Computed values

K2 O2 Y1 (space group P-3m1)
functional: r²SCAN
formation enthalpy: -2.29 eV atom⁻¹

Co4RhIr (space group P4/mmm)
functional: r²SCAN
formation enthalpy: 0.01 eV atom⁻¹

Hf1 O3 Sn1 (space group R3m)
functional: r²SCAN
total magnetic moment per atom: 0.00 μ_B/atom

rock-salt SnP (space group Fm-3m)
functional: r²SCAN
rms group velocity of electrons at the Fermi energy: 14.66 10⁵ m/s
plasma frequency ωp along a: 8.88 eV
Drude plasma frequency for E ∥ b: 8.88 eV
plasma frequency for light polarized along c: 8.88 eV

Mo1 Os4 Ru3 (space group P-6m2)
functional: time-dependent r2SCAN
position of the main maximum of −Im(1/ε) in TD-DFT: 30.2 eV

C5 Mo1 Ti3 V1 (space group R3m)
functional: r²SCAN
density ρ: 5.89 g/cm^3
energy relative to the most stable decomposition products: 63 meV/atom
cohesive energy: 6.95 eV atom⁻¹
electronic density of states at the Fermi level N(EF): 0.31 per eV per atom

In3As2P (space group Cmc21)
functional: r2SCAN+rVV10
total magnetic moment per atom: 0.00 μ_B/atom

La7BiP3S3 (space group R3)
functional: r²SCAN
density ρ: 5.78 g/cm^3
energy relative to the most stable decomposition products: 43 meV/atom
cohesive energy: 5.51 eV atom⁻¹
electronic density of states at the Fermi level N(EF): 0.36 per eV per atom

U2Ni2In (space group P4/mbm)
functional: r²SCAN
total magnetic moment per atom: 0.00 μ_B/atom

SiO(SeO3) (space group Pnma)
functional: HSE06
calculated Eg (direct): 5.84 eV

Hf6O2N (space group P-31m)
functional: r²SCAN
shear modulus μ: 123 GPa
Young's modulus (Y): 304 GPa

ZnGa2ON2 (space group P3m1)
functional: G0W0 with the Wannier-Mott model (from r2SCAN)
remark: with the binding by the Wannier-Mott model
calculated optical gap E_opt from G_0W_0 plus the Bethe-Salpeter equation: 2.16 eV
G0W0-BSE energy of the first direct exciton: 2.16 eV

Ca1 O3 Ti1 (space group Pca21)
functional: r²SCAN
static εr: 79.2
experiment: Ca1 O3 Ti1 (Pnma): static permittivity 330 (25 K, low-frequency dielectric measurement)

WMoTe2S2 (space group Pmn21)
functional: r2SCAN+rVV10
V/N: 22.6 Å³/atom

Cd2InAsS2 (space group Cmc21)
functional: HSE06
calculated E_gap: 1.01 eV

Ir1 O5 Y1 (space group C2/c)
functional: r²SCAN
hyperbolic bandwidth: 0.58 eV
CIE 1976 a,b chroma: 15
L*: 65
a*: -5
b*: 15
minimum ħω_p over polarizations: 1.14 eV

F1 K2 (space group P-3m1)
functional: r²SCAN
formation enthalpy: -1.85 eV atom⁻¹

Al1 Rh1 Ru1 Ti1 (space group F-43m), (331) face
functional: r²SCAN
surface energy γ: 2.94 J m-2

LiBiO2 (space group Iba2)
functional: HSE06
calculated E_gap: 3.49 eV

In1 S3 Sb1 (space group P21/m)
functional: r2SCAN+rVV10
bulk modulus B0: 19 GPa

Rh1 Sn1 (space group P-62m)
functional: r²SCAN
electrical resistivity of a square nanowire 8 nm wide at 300 K (r2SCAN): 4.9 μΩ-cm

Ba2Te7O16 (space group Cm)
functional: r²SCAN
density ρ: 4.83 g/cm^3
energy relative to the most stable decomposition products: 109 meV/atom
cohesive energy: 4.01 eV atom⁻¹

HfSn2S4 (space group C2/m), (201) surface
functional: r2SCAN+rVV10
surface energy γ: 0.25 J m-2

As1 Ge2 K1 Te1 (space group P42)
functional: r²SCAN
formation enthalpy: -0.36 eV atom⁻¹

anatase (TiO2)
functional: PBEsol, with the gap widened to HSE06's
electronic part of the relative permittivity after widening the bandgap to that of HSE06: 5.4
ε_static (Eg widened to the HSE06 value): 52.6

Ba5 Cu7 K7 O12 (space group C2/m)
functional: r2SCAN+U
formation enthalpy: -1.70 eV atom⁻¹

Cs2 Te3 (space group Cmc21)
functional: r²SCAN
bulk modulus B0: 11 GPa

Ca4 Li1 Na1 O2 Sb2 (space group Pmm2)
functional: HSE06 with spin-orbit coupling where it matters, averaged at 300 K, over all directions
average hole effective mass (HSE06): 0.29 m0

As1 O13 Pb4 Sn2 Ta1 (space group Pmn21)
functional: r²SCAN
lattice contribution to the thermal conductivity along a at 300 K (Boltzmann transport, r2SCAN functional): 1.21 W/(m K)
κL along b at 300 K (r2SCAN, phonon BTE): 1.02 W/(m K)
κph ∥ c (300 K, BTE, r2SCAN): 1.03 W/(m K)
MFP below which phonons contribute 50% of κ_lat at 300 K (r²SCAN, BTE): 1.2 nm
r2SCAN-BTE orientationally averaged lattice thermal conductivity at 300 K in the isotopically pure limit: 1.09 W/(m K)
4-phonon to total scattering rate ratio for heat-carrying modes (phonon BTE, r2SCAN, 300 K): 20.0 %

BiVO3 (space group P21/c)
functional: r2SCAN+U
V/N: 12.0 Å³/atom

ZnGa4P4S (space group Imm2)
functional: r2SCAN+rVV10
formation enthalpy: -0.58 eV atom⁻¹

TlLa2VMo2O12 (space group P-1)
functional: r²SCAN
total magnetic moment per atom: 0.00 μ_B/atom